Simulation summary

ScTaInC (P6₃mc, hexagonal); LAK; mean density of states in a window of roughly ±0.2 eV centred on E_F: 0.230 states/eV per atom
Al₃P₂As (P3m1, trigonal), [0001] axis strained uniaxially by +1%; SevenNet-l3i5+D3(BJ) (machine-learned potential); energy difference ΔE with respect to the unstrained lattice: 0.862 meV/atom; σ (uniaxial, tension positive): 1.320 GPa
B2 AlCo (Pm3̄m, cubic); WC; Fermi velocity averaged over the Fermi surface: 3.003 10⁵ m/s
ordered PbHf₀.₅Zr₀.₅O₃ (P4/mmm, tetragonal); DFT-PBEsol; cell volume per atom: 14.1 A^3/atom
ordered InGa₀.₅Al₀.₅O₃ (P6̄m2, hexagonal), +2% biaxial strain in (0001), no Poisson relaxation; DFT-r2SCAN (remark: without LO-TO splitting); highest-frequency Γ mode without LO–TO splitting: 715 cm⁻¹
Ga3N2As (P3m1), on the lattice of Ga3N2P; DFT (LDA) (remark: doubtful); mean density of states in a window of roughly ±0.4 eV centred on E_F: 0.113 states/eV per atom
AlVO4 (P-421m), at 8 GPa; PBE0; calculated band gap: 2.80 eV
TaRuNiCo (Pmmm, orthorhombic); DFT (LDA); cell volume per atom: 12.4 A^3/atom
cesium manganese iodide (P6₃/mmc, hexagonal), (0001) in-plane biaxial strain of -3.6%; DFT-PBE; cell volume per atom: 39.7 A^3/atom; vs lab value: unstrained CsMnI3 (P63/mmc): volume 40.42 Å³/atom (diffraction)
TaZn2 (Fd-3m), on the lattice of HfZn2; DFT (LDA); total DOS at the Fermi energy: 0.469 states/eV per atom
LaPb₃ (Pm3̄m, cubic), using the LaSn₃ cell parameters; AM05 (remark: doubtful); Fermi velocity averaged over the Fermi surface: 5.815 10⁵ m/s
LiCd₇ (P6̄m2, hexagonal); MACE-MPA-0 (machine-learned potential); wavenumber of the lowest-lying optical phonon at the Brillouin zone centre (negative if imaginary): 15.75 cm⁻¹
ordered Sr₀.₅Ca₀.₅ZrO₃ (P4mm, tetragonal); rigid-ion Morse (force field) (remark: doubtful; without LO-TO splitting); highest-frequency Γ mode without LO–TO splitting: 920 cm⁻¹
LuLaTe₆, 2D sheet, +1.2% equibiaxial in-plane strain; DFT-PBE; electron work function: 5.32 eV
La2FeTiS6 (Fm-3m); SevenNet-0 (machine-learned potential); cell volume per atom: 19.2 A^3/atom
Sn₂CSi₅ (Cmm2, orthorhombic), [100] axis strained uniaxially by -1%; PET-OMAD-S (machine-learned potential); cell volume per atom: 20.1 A^3/atom